GeF₂ (P2₁2₁2₁, orthorhombic), -1.5% biaxial strain in the (100) plane / rVV10 / theoretical minimum direct energy gap 4.345 eV
Sb2Te2Se, sheet / HSE06 / theoretical minimum direct energy gap 1.357 eV
ordered Sn₀.₅Ge₀.₅O₂ (Cmmm, orthorhombic), +1.5% uniaxial strain along [010], other dimensions held / HSE06@PBE / theoretical minimum direct energy gap 2.232 eV
SnPb₃Se₂Te₂ (C2/m, monoclinic) / LDA / theoretical minimum direct energy gap 0.248 eV
ordered Cd₀.₅Zn₀.₅Te (P4̄m2, tetragonal), +2.4% biaxial strain in the (110) plane / r2SCAN / theoretical minimum direct energy gap 1.160 eV
Cd₂Zn₂S₃Te (P3m1, trigonal) / r2SCAN+D3(BJ) (remark: doubtful: the gap is so narrow that the bands may be crossed or inverted) / theoretical minimum direct energy gap 0.051 eV
wurtzite InAs (P6₃mc, hexagonal) / HSE06 / theoretical minimum direct energy gap 0.211 eV; vs experiment: InAs (wurtzite, P63mc): band gap = 0.48 eV (nanostructure, 10 K, polarized photocurrent spectroscopy)
Nb2O5 (Pbam) / HSE06@PBE / theoretical minimum direct energy gap 4.525 eV; vs experiment: Nb2O5 (orthorhombic, Pbam): band gap = 3.5 eV
KGaGeO₄ (P6₃, hexagonal) / r2SCAN / theoretical minimum direct energy gap 3.991 eV
CsLi3S2 (P-3m1), +1% biaxial strain in the (0001) plane / HSE06@PBE / theoretical minimum direct energy gap 3.805 eV
Ga₂InP₂Sb (P3m1, trigonal) / r2SCAN (remark: doubtful: the gap is so narrow that the bands may be crossed or inverted) / theoretical minimum direct energy gap 0.056 eV
ordered Cd₀.₅Hg₀.₅S (P6̄m2, hexagonal) / rev-vdW-DF2 (remark: doubtful: the gap is so narrow that the bands may be crossed or inverted) / theoretical minimum direct energy gap 0.073 eV
PbSb₂S₂Te₂ (R3̄m, rhombohedral) / HSE06 / theoretical minimum direct energy gap 0.461 eV
AlB3N4 (Imm2), at 8 GPa / GFN1-xTB (tight binding) / theoretical minimum direct energy gap 2.047 eV
Zr3N4 (I-43d) / r2SCAN / theoretical minimum direct energy gap 2.041 eV; vs experiment: Zr3N4 (cubic Th3P4 type, I-43d): band gap = 1.6 eV (direct; spectroscopy combined with theory, soft X-ray spectroscopy)
Ge3Si5 (Amm2), +3% biaxial strain in the (001) plane / PBEsol0 / theoretical minimum direct energy gap 1.320 eV
alpha-quartz SiO₂ (P3₂21, trigonal), -1.5% uniaxial strain along [1-100] / HSE06 / theoretical minimum direct energy gap 7.903 eV; vs experiment: unstrained SiO2 (P42/mnm): optical gap = 8.75 eV (single crystal, 290 K, optical absorption threshold)
TiSiO₄ (Cmmm, orthorhombic) / GW (G0W0@PBE) / theoretical minimum direct energy gap 2.707 eV
Ga₃AlPAs₃ (Cm, monoclinic), +2.4% biaxial strain in the (010) plane, other dimensions held / PBE0@PBE / theoretical minimum direct energy gap 1.974 eV
WMoSe4, sheet / HSE03 / theoretical minimum direct energy gap 1.921 eV
MgLaYO4 (I4mm), on the lattice of MgLaScO4 / PBE / theoretical minimum direct energy gap 3.004 eV
SnSSe (P3m1, trigonal) / PBE+D3(BJ) / theoretical minimum direct energy gap 0.740 eV
ZnGeN₂ (P3m1, trigonal), +0.8% uniaxial strain along [11-20] / B3LYP / theoretical minimum direct energy gap 0.690 eV; vs experiment: unstrained ZnGeN2 (Pna21): band gap = 3.2 eV (powder, diffuse reflectance at room temperature)
Al₂InN₃ (P3̄m1, trigonal) / HSE06@PBE / theoretical minimum direct energy gap 3.862 eV
Y₆NiI₁₀ (P1̄, triclinic), +0.75% uniaxial strain along [001] / PBEsol / theoretical minimum direct energy gap 0.438 eV
SnSi3O8 (Immm), -3% biaxial strain in the (010) plane / r2SCAN+D3(BJ)-ATM / theoretical minimum direct energy gap 5.366 eV
Sr₂TiSnO₆ (I4/m, tetragonal) / GLLB-SC / theoretical minimum direct energy gap 5.008 eV
wurtzite GaN (P63mc), -0.75% biaxial strain in the (0001) plane / GW (G0W0@PBE) / theoretical minimum direct energy gap 3.168 eV; vs experiment: unstrained GaN (P63mc): band gap = 3.4 eV (bulk)
wurtzite ZnS / PBE / theoretical minimum direct energy gap 2.071 eV; vs experiment: band gap = 3.91 eV (2H, 2 K, gap at Gamma)
SiS2 (P21/c), +1.5% biaxial strain in the (100) plane / r2SCAN+rVV10 / theoretical minimum direct energy gap 3.609 eV
ordered Zr₀.₂₅Ti₀.₇₅O₂ (C222, orthorhombic) / HSEsol / theoretical minimum direct energy gap 3.680 eV
monoclinic Ga₂Se₃, -1.5% biaxial strain in the (100) plane, other dimensions held / HSE06@PBE / theoretical minimum direct energy gap 1.814 eV; vs experiment: unstrained Ga2Se3 (β, Cc): band gap = 1.98 eV (300 K, electrical)